First-principles data

| compound | symmetry | theory | volume [Å³/atom] | lab value |
|---|---|---|---|---|
| rhombohedral zinc gallium sulfide | R-3m, No. 166 | r²SCAN+rVV10 | 20.1 | - |
| tetragonal tantalum digermanide | P4/nmm, No. 129 | r²SCAN | 16.9 | TaGe2 (P6222): volume 15.79 Å³/atom (diffraction) |
| tetragonal BaIn2MgRh | P4/mmm, No. 123 | r²SCAN | 27.3 | - |
| Th3P4-type Nd3Se4 | - | r²SCAN+rVV10 | 25.1 | - |
| monoclinic F8Hg2RbTl | P2/m, No. 10 | r²SCAN | 16.5 | - |
| tetragonal In2LaZr | P4/mmm, No. 123 | r²SCAN | 25.4 | - |
| orthorhombic P2S6ScTl | Fdd2, No. 43 | r²SCAN+rVV10 | 27.4 | - |
| orthorhombic MnZr5 | Cmmm, No. 65 | r²SCAN | 21.1 | - |